[MACE-MPA-0 (machine-learned potential)] S4 Sn1 Ti1 (No. 74) (remark: without LO-TO splitting): highest zone-center phonon frequency = 322 cm⁻¹
[rigid-ion Morse (force field)] Mn1 O6 Ti2 Zn1 (No. 146) (remark: without LO-TO splitting): highest zone-center phonon frequency = 790 cm⁻¹
[r²SCAN+rVV10] BN (P-6m2), -2.4% biaxial strain in the (0001) plane (remark: without LO-TO splitting): highest zone-center phonon frequency = 1505 cm⁻¹ [experimental value: unstrained BN (hexagonal, AA' stacking, P63/mmc): highest zone-centre phonon = 1366 cm⁻¹ (Raman spectroscopy)]
[MACE-MPA-0 (machine-learned potential)] O6 Pb2 Sn1 Ti1 (No. 123) (remark: without LO-TO splitting): highest zone-center phonon frequency = 704 cm⁻¹
[GFN1-xTB (tight binding)] Al4 As3 Sb1 (No. 215), (001) in-plane biaxial strain of +1.5% (remark: without LO-TO splitting): highest zone-center phonon frequency = 359 cm⁻¹
[SevenNet-0 (machine-learned potential)] Cr2 Cu1 Sc1 Se6 (No. 146) (remark: without LO-TO splitting): highest zone-center phonon frequency = 230 cm⁻¹
[PBEsol] lithium zinc phosphide (No. 216) (remark: without LO-TO splitting): highest zone-center phonon frequency = 380 cm⁻¹ [experimental value: highest zone-centre phonon = 363 cm⁻¹ (Raman scattering)]
[GFN1-xTB (tight binding)] WSSe, sheet, +2% biaxial strain in its plane (remark: without LO-TO splitting): highest zone-center phonon frequency = 412 cm⁻¹
[r2SCAN] rock-salt niobium nitride (remark: without LO-TO splitting): highest zone-center phonon frequency = 384 cm⁻¹
[PBE] 2H delafossite copper indium oxide, +1.6% (11-20) biaxial strain, out-of-plane dimension fixed (remark: without LO-TO splitting): highest zone-center phonon frequency = 634 cm⁻¹ [experimental value: unstrained CuInO2 (3-layer polytype, R-3m): highest zone-centre phonon = 678 cm⁻¹ (powder, Raman)]
[PET-OMat-S (machine-learned potential)] Al1 As1 Ga1 N1 (No. 156), same cell size and shape as GaAlNP (remark: without LO-TO splitting): highest zone-center phonon frequency = 713 cm⁻¹
[MACE-MPA-0+D3(BJ) (machine-learned potential)] Ge1 Se6 Sn2 (No. 162), (0001) in-plane biaxial strain of -1.2% (remark: without LO-TO splitting): highest zone-center phonon frequency = 212 cm⁻¹
[PBEsol] Cd2 Hg1 S3 (No. 44), -2.25% (001) biaxial strain, out-of-plane dimension fixed (remark: without LO-TO splitting): highest zone-center phonon frequency = 312 cm⁻¹
[PBE] Cd2Zn2S3Se (P3m1) (remark: without LO-TO splitting): highest zone-center phonon frequency = 311 cm⁻¹
[PET-OMat-S (machine-learned potential)] Co3 Pt1 Si2 Ti2 (No. 6) (remark: without LO-TO splitting): highest zone-center phonon frequency = 353 cm⁻¹
[PET-OMat-S (machine-learned potential)] GaAl5P3As3 (P3m1) (remark: without LO-TO splitting): highest zone-center phonon frequency = 449 cm⁻¹
[PBE] LaLuO3 (P63/mmc) (remark: without LO-TO splitting): highest zone-center phonon frequency = 578 cm⁻¹
[PBEsol] AgNaO (P4/nmm) (remark: without LO-TO splitting): highest zone-center phonon frequency = 377 cm⁻¹
[PET-OMat-S (machine-learned potential)] gallium telluride, ultrathin sheet (remark: without LO-TO splitting): highest zone-center phonon frequency = 268 cm⁻¹
[PBE] yttrium orthoaluminate (No. 167), +3% (0001) biaxial strain, out-of-plane dimension fixed (remark: without LO-TO splitting): highest zone-center phonon frequency = 670 cm⁻¹
[GFN1-xTB (tight binding)] Al1 As6 Ga5 (No. 21) (remark: without LO-TO splitting): highest zone-center phonon frequency = 321 cm⁻¹
[AM05] rock-salt YAs (Fm-3m) (remark: without LO-TO splitting): highest zone-center phonon frequency = 188 cm⁻¹
[PBEsol] As1 Cd1 P1 Ti1 (No. 160), (0001) in-plane biaxial strain of +2% (remark: without LO-TO splitting): highest zone-center phonon frequency = 422 cm⁻¹
[PBEsol] tausonite (strontium titanate), -3% (111) biaxial strain, out-of-plane dimension fixed (remark: without LO-TO splitting): highest zone-center phonon frequency = 627 cm⁻¹ [experimental value: unstrained SrTiO3 (cubic perovskite, Pm-3m): highest zone-centre phonon = 546.1 cm⁻¹ (single crystal, 300 K, FTIR reflectivity)]